DFT results

face-centered tetragonal indium, at p = 1.5 GPa; DFT (r2SCAN) (remark: doubtful); average volume per atom: 25 Å3/atom [lab value: In (I4/mmm) at ambient pressure: volume = 26.14 Å³/atom (diffraction)]
ScGaAl2N4 (space group R3m); PET-OMat-S (machine-learned potential); average volume per atom: 10 Å3/atom
zinc-blende GaP (space group F-43m), -0.8% biaxial strain in the (001) plane; DFT (r2SCAN); average volume per atom: 20 Å3/atom [lab value: unstrained GaP (F-43m): volume = 20.24 Å³/atom (diffraction)]
NbMo (space group P4/nmm), SL with (m, n) = (4, 4); vdW-DF2; average volume per atom: 18 Å3/atom
nickeline (nickel arsenide) (space group P63/mmc); DFT-LDA; average volume per atom: 14 Å3/atom [lab value: volume = 14.07 Å³/atom (diffraction)]
zinc-blende CdSe (space group F-43m); PET-MAD-S 1.6+D3(BJ) (machine-learned potential); average volume per atom: 28 Å3/atom [lab value: CdSe (P63mc): volume = 28.05 Å³/atom (diffraction)]
TaWCo6 (space group P-6m2); DFT (PBE); average volume per atom: 12 Å3/atom
tetragonal yttrium phosphate; DFT (PBE); average volume per atom: 12 Å3/atom [lab value: volume = 11.94 Å³/atom (diffraction)]
L12 ScPt3 (space group Pm-3m); MACE-MPA-0 (machine-learned potential); average volume per atom: 16 Å3/atom [lab value: volume = 15.50 Å³/atom (diffraction)]
lithium zirconium nitride (space group P-3m1), under biaxial strain of -1.6% in the (0001) plane; MACE-MPA-0 (machine-learned potential); average volume per atom: 10 Å3/atom
Os (space group P63/mmc); DFT (r2SCAN); average volume per atom: 14 Å3/atom [lab value: volume = 13.98 Å³/atom (diffraction)]
CsCl-type ruthenium aluminide; DFT (PBEsol); average volume per atom: 13 Å3/atom [lab value: volume = 13.39 Å³/atom (diffraction)]